Computed values

| Crystal | Space group | System | Theory | Remark | Result | observed |
|---|---|---|---|---|---|---|
| AuScF4 | R-3m, rhombohedral | - | PET-MAD-S 1.6+D3(BJ) (machine-learned potential) | - | frequency of the lowest Γ-point optical mode (negative values denote imaginary frequencies) 74.27 cm⁻¹ | - |
| Al2PbCeO6 | R32, rhombohedral | (0001)-plane biaxial strain: -3.6% | SevenNet-l3i5 (machine-learned potential) | - | strain energy 37.45 meV atom⁻¹; half-trace of the in-plane stress tensor (compression negative) -15.65 GPa | - |
| hafnium nitride (HfN) | P63/mmc, hexagonal | - | PET-MAD-S 1.6 (machine-learned potential) | - | energy difference ΔE vs. the rock salt (B1) structure 2.87 meV atom⁻¹ | - |
| RuTiSrBaO6 | P4mm, tetragonal | (110)-plane biaxial strain: -2.25% | DFT-LDA | doubtful | magnetization M 0.00 Bohr magnetons per atom | - |
| VSi5C6 | P3m1, trigonal | moments aligned ferromagnetically | DFT (PBEsol) | - | cell length a 3.085 Å; c-axis length 15.36 Å; mass density 3.455 g/cc; mean NN distance 1.892 Å | - |
| cubic spinel zinc gallate | - | - | r2SCAN meta-GGA | - | formation energy per atom -2.01 eV atom⁻¹ | - |
| aluminum phosphate tridymite | P63mc, hexagonal | - | PBE+D4 | - | calculated VBM–CBM gap 5.60 eV | AlPO4 (phase not stated): optical gap 8.1 eV |
| ordered InBr0.25Cl0.25I0.5 | Cm, monoclinic | at 1.5 GPa | HSE06 hybrid DFT | - | calculated minimum direct band gap 1.184 eV | - |
| stolzite (lead tungstate) | - | at 6 GPa | r2SCAN meta-GGA | - | electron effective mass m* 0.99 mₑ | - |
| sodium chromite (NaCrO2) | C2/m, monoclinic | (001)-plane biaxial strain: -3% | DFT (PBEsol) | - | longest Na bond length in the first coordination shell 2.311 Å; relative change in the (001) interplanar spacing 1.897 % | - |
| C54 TiSi2 | Fddd | - | DFT (PBE) | - | cell length a 4.804 Å; b 8.265 Å; c-axis length 8.569 Å; mass density 4.062 g/cc; mean NN distance 2.543 Å; minimum first-shell distance around Ti 2.559 Å | a = 4.8, b = 8.27, c = 8.55 Å (quoted from Rosenkranz and Frommeyer, on the paper's own axes), density 4.15 g/cm³ (orthorhombic, theoretical density) |
| Sr2HfTiO6 | Amm2 | -1.5% biaxial strain in the (001) plane | r2SCAN meta-GGA | doubtful | minimum first-shell distance around Ti 1.848 Å | - |
| ordered GeS0.5Se0.5 | - | two-dimensional (2D) nanosheet, +0.5% in-plane biaxial strain | DFT (PBE) | doubtful: it relaxed to a cell whose proportions differ from the given one's by over 8% | frequency of the lowest Γ-point optical mode (negative values denote imaginary frequencies) 73.88 cm⁻¹ | - |
| BiP6 | C2/m, monoclinic | under uniaxial strain of +0.5% in the [001] direction | PET-OMat-S (machine-learned potential) | - | mean atomic volume 20.0 Å3/atom | - |
| ScBN2 | Cm, monoclinic | - | PBE+D3(BJ) | - | mass density 3.457 g/cc; mean NN distance 1.703 Å; cell length a 13.25 Å; b 2.672 Å; c-axis length 7.065 Å; lattice parameter β (conventional cell) 105.2 degrees | - |
| PbSi4CGe4 | Cm, monoclinic | - | DFT (PBEsol) | doubtful | near-Fermi-level density of states (DOS, window half-width ≈ 0.2 eV) 0.078 states/eV per atom | - |
| NaLi3S2 | Fd-3m | - | DFT-LDA | without LO-TO splitting | maximum zone-center phonon frequency (no LO-TO splitting) 543 cm⁻¹ | - |
| Pd8Ge3Si | P-6m2 | - | DFT (PBEsol) | - | mean atomic volume 14.5 Å3/atom | - |
| AlGa2BAs4 | Pm, monoclinic | - | revPBE+D3(BJ) | - | electron effective mass m* 0.20 mₑ | - |
| orthorhombic TiLa2O5 | - | (010)-plane biaxial strain: -1% | r2SCAN meta-GGA | - | longest Ti bond length in the first coordination shell 2.033 Å; relative change in the (010) interplanar spacing 0.874 % | - |
| GaHg4Ni5 | P4/m, tetragonal | - | PET-OMat-S (machine-learned potential) | - | bulk modulus 118 GPa | - |
| ordered MoS0.5Se1.5 | P3m1, trigonal | (0001)-plane biaxial strain: +1% | GFN1-xTB (tight binding) | doubtful: it relaxed to a cell whose proportions differ from the given one's by over 8% | mean atomic volume 20.0 Å3/atom | - |
| ZnMg5O6 | C2/m, monoclinic | (001)-plane biaxial strain: +2% | DFT (PBE) | - | mean atomic volume 10.0 Å3/atom | - |
| SnSi2O6 | C2, monoclinic | (001)-plane biaxial strain: +0.75% | HSE06@PBE | - | calculated minimum direct band gap 5.437 eV | - |
| Sn2NiAg5 | Pmm2, orthorhombic | - | DFT-LDA | - | formation energy per atom 0.00 eV atom⁻¹ | - |
| L12 Ru3Nb | Pm-3m, cubic | at 10 GPa | optB88-vdW | - | frequency of the lowest Γ-point optical mode (negative values denote imaginary frequencies) 144.6 cm⁻¹ | - |
| beta-quartz silica | - | at 4 GPa | MS2 | - | mean atomic volume 13.3 Å3/atom | SiO2 (P6222) at ambient pressure: volume 13.23 Å³/atom (diffraction) |
| TaBiSr2O6 | Amm2, orthorhombic | - | DFT (PBEsol) | - | mean atomic volume 16.4 Å3/atom | - |
| Nb | Im-3m | +0.75% biaxial strain in the (001) plane | EAM (force field) | - | strain energy 1.362 meV atom⁻¹; half-trace of the in-plane stress tensor (compression negative) 1.569 GPa | - |
| Bi2AuAgBa2 | P-6m2, hexagonal | - | DFT-LDA | - | cell length a 4.851 Å; c-axis length 9.040 Å; mass density 8.991 g/cc; mean NN distance 3.064 Å | - |
| MoW5 | Cmmm, orthorhombic | - | DFT (PBE) | doubtful: the k-mesh, or the interpolation on it, may be too coarse | near-Fermi-level density of states (DOS, window half-width ≈ 0.2 eV) 0.496 states/eV per atom | - |
| ScGe2SbS5 | - | sheet, +2% uniaxial strain along a shortest lattice vector | r2SCAN meta-GGA | - | calculated minimum direct band gap 0.989 eV | - |